Calculated properties

Calculations on Co4CuPt3Ni6 (space group P1) with r²SCAN yield a formation energy of -0.05 eV/atom.
With LDA, we obtain for orthorhombic Au2 S4 Sn1 Sr1 (space group I222) (remark: doubtful: it includes the strain energy of another functional's geometry) a formation energy of -0.74 eV/atom.
Calculations on monoclinic Ge3 S1 Se3 Sn3 Te2 (space group Cm) with PET-OMat-S (machine-learned potential) yield a formation energy of -0.27 eV/atom.
With GGA-PBEsol, we obtain for tetragonal Ag1 Pt8 (space group I4/mmm) a formation energy of 0.06 eV/atom.
Calculations on triclinic magnesium titanate (MgTiO3) (space group P-1) with WC (remark: doubtful: it includes the strain energy of another functional's geometry) yield a formation energy of -2.93 eV/atom. When MgTiO3 (geikielite, rhombohedral, R-3) is measured, the formation enthalpy is -1573 kJ/mol (298 K).
With r2SCAN+SOC, we obtain for tetragonal Ru1 Ta4 W1 (space group P4/mmm) (remark: doubtful: it includes the strain energy of another functional's geometry) a formation energy of -0.26 eV/atom.
Calculations on orthorhombic magnesium telluride (MgTe) (space group Pmmn) with BLYP yield a formation energy of -1.02 eV/atom. Measurements on MgTe (P63mc) find a formation enthalpy of -208 kJ/mol, or -1.08 eV/atom (powder, tabulated experimental enthalpy).
Calculations on rhombohedral Cu3 Ir1 Ni1 Ta1 (space group R3m) with LDA (remark: doubtful: it includes the strain energy of another functional's geometry) yield a formation energy of -0.18 eV/atom.